First-principles data

a (110)-oriented Co1 Rh1 surface in P4/mmm, No. 123 (7.5 Å thick film) was studied in LDA, where its total magnetic moment per atom equals 0.92 μB/atom.
a (110)-oriented B2 ScRu surface (11.2 Å thick film) was studied in PBEsol, where its average nearest-neighbor distance ⟨d_NN⟩ equals 2.705 angstrom, its film thickness (nucleus to nucleus) equals 8.887 angstrom and its minimum atomic pair distance r_min equals 2.693 angstrom.
1:2 ordered perovskite barium magnesium niobate was studied in HSE06, where its calculated largest spacing between adjacent energy levels near the Fermi level equals 4.232 eV and its calculated E_gap (HOMO-LUMO) equals 4.232 eV.
Within PBE, La2 S1 Se2 in P6̄m2, No. 187 is found to have a lattice constant a of 4.635 angstrom, a c-axis length of 9.438 angstrom, a crystal density of 4.425 g cm⁻³, an average nearest-neighbor distance ⟨d_NN⟩ of 2.923 angstrom and a minimum atomic pair distance r_min of 2.676 angstrom.
Within PBEsol, the Bi_{Se} defect (site 4 of 5) in a sheet of S1 Se5 Sn3 (1 in every 15 substituted) (remark: doubtful: the moment doesn't fit the electron count, so bands are partly filled on this k-mesh) is found to have a total magnetic moment per cell of 0.778 μB and a highest spin moment of any atom of 0.115 μB.
The Nb_{Ta}⁰ defect in C1 N2 Nb2 Ta1 in P6̄m2, No. 187 (+1.5% biaxial strain in the (0001) plane of the ordered structure, 24-atom supercell) was studied in optB88-vdW, where its N(E) within ~0.4 eV of E_F equals 0.399 states/eV per atom.
The As_{Ge} defect (site 1 of 2) in C5 Ge3 Si8 in P4̄, No. 81 (1 in every 6 substituted) was studied in PBEsol, where its lattice constant a equals 4.835 angstrom, its c-axis length equals 9.353 angstrom, its mean dopant-site bond length (CN = 4) equals 2.337 angstrom and its change in cell volume per atom equals -0.350 %.
Within r²SCAN+D3(BJ), Hf2 S2 Se1 Te1 in P1̄, No. 2 (remark: doubtful) is found to have an average electron effective mass of 0.52 m_0.
A sheet of ZrTiP2Cl2 in Pm (2 layers) was studied in r²SCAN+rVV10, where its calculated band gap E_g equals 1.36 eV.
Within LAK, Ag1 Li3 in Fm3̄m, No. 225 is found to have a N(E) within ~0.4 eV of E_F of 0.338 states/eV per atom.
The (101) surface of Zr₂Si (dizirconium silicide) in I4/mcm, No. 140 (10.3 Å thick film) was studied in SevenNet-l3i5 (machine-learned potential), where its γ_surf equals 1.72 J/m².
Within PBEsol, the (11-20) surface of K2Sn2CTe in P3m1 (3.8 Å film) is found to have a workfunction of 3.02 eV.
Within PBE, the Sn_{Si} defect in ordered Ge₁.₅Si₁.₅N₄ in P31c, No. 159 (1 in every 6 substituted) is found to have a lattice constant a of 8.147 angstrom, a c-axis length of 5.909 angstrom, a mean dopant-site bond length (CN = 4) of 2.004 angstrom and a change in cell volume per atom of 4.395 %.
a (110)-oriented Cu3 Ni1 surface in Pmmm, No. 47 (6.2 Å thick film) was studied in PBE, where its average nearest-neighbor distance ⟨d_NN⟩ equals 2.503 angstrom, its film thickness (nucleus to nucleus) equals 4.194 angstrom and its minimum atomic pair distance r_min equals 2.458 angstrom.
An isolated sheet of Mo1 Se1 Te1 in R3m, No. 160 (3 layers thick) was studied in rVV10 (remark: doubtful), where its ionisation energy equals 5.56 eV.
Within PBEsol, a neutral Mo vacancy in W2MoSi6 in C222 (36-atom cell, from the pure elements) is found to have an E_f of 2.83 eV.
Within PBE, a neutral As vacancy (site 5 of 6) in Ga2AlAs3 in Pm (24-atom cell) is found to have an average outward relaxation of the first-neighbor shell around the defect of -0.125 angstrom and a largest displacement magnitude among host-lattice atoms of 0.410 angstrom.
TiCrN2 in P4/mmm was studied in PBEsol, where its atomic volume equals 8.9 Å^3/atom.
InAlAsSb in Pm was studied in PBE, where its average nearest-neighbor distance around As (CN = 4) equals 2.623 angstrom.
Br1 I2 P3 Zn6 in P31m, No. 157 was studied in PET-OMAD-S (machine-learned potential), where its atomic volume equals 24.5 Å^3/atom.
An isolated sheet of ordered GeS₀.₅Se₀.₅ in P2₁/m, No. 11 (4 layers thick) was studied in GLLB-SC, where its calculated E_g (direct) equals 2.001 eV. Experimentally, bulk GeS0.5Se0.5 (alloy, Pnma) has a smallest direct gap of 1.38 eV (polarised absorption and photoreflectance).
Within PBEsol, the Ga_{Ge} defect in ordered Ge₀.₅Si₀.₅O₂ in Cmmm, No. 65 (doped at 1 in 4, biaxially strained by +1.6% in the (001) plane (tetragonal {001})) is found to have a calculated largest spacing between adjacent energy levels near the Fermi level of 2.693 eV and a calculated E_gap (HOMO-LUMO) of 0.000 eV.
Within HSE06@PBE, a sheet of LiO4I in I41/a (1 layer) is found to have a calculated band gap E_g of 4.67 eV.
A neutral In interstitial in In2PAs in P-4m2 (32-atom cell, from the pure elements) was studied in SevenNet-l3i5 (machine-learned potential), where its E_f equals 2.27 eV.
Within r²SCAN+D4, a (101̄1)-oriented Sb2 Sr1 Zn2 surface in P3̄m1, No. 164 (10.4 Å thick film) is found to have an electron affinity (EA) of 3.80 eV.
Within LDA, As3 Sb1 Sc4 Se8 Te4 in R3m, No. 160 is found to have a harmonic average of the effective mass of holes over crystal directions of 0.151 m_0 and a ΔE_mix vs. R3m ScSbSe₂Te and R3m ScAsSe₂Te of 2.904 meV atom⁻¹.
Within LAK, the B_{P}⁰ defect in B3 N1 P2 in Imm2, No. 44 (relative to the pure elements, supercell of 30 atoms) (remark: doubtful: it includes the strain energy of another functional's geometry) is found to have an E_f of 2.53 eV.
Within PBEsol, the v_{K}⁰ defect in K₂NiF₄ (potassium tetrafluoronickelate(II)) in Fmmm, No. 69 (28-atom supercell) is found to have a calculated E_gap (HOMO-LUMO) of 0.000 eV.
Within PBE+D3, ordered Sn₀.₅Ge₀.₂₅Si₀.₂₅ in Pmm2, No. 25 is found to have a N(E) within ~0.4 eV of E_F of 0.104 states/eV per atom.
Na6CdBr8 in Fm-3m was studied in SevenNet-l3i5+D3(BJ) (machine-learned potential), where its E_f equals -1.65 eV per atom.
Within PW91, the v_{Si}⁰ defect (site 1 of 3) in Hf1 O16 Si4 Ti1 Zr2 in C2, No. 5 (24-atom supercell) is found to have a total magnetic moment per cell of 4 μB and a highest spin moment of any atom of 0.675 μB.
a (112̄0)-oriented Mo1 Nb1 W1 surface in P3m1, No. 156 (6.7 Å thick film) was studied in SevenNet-l3i5 (machine-learned potential), where its γ_surf equals 2.53 J/m².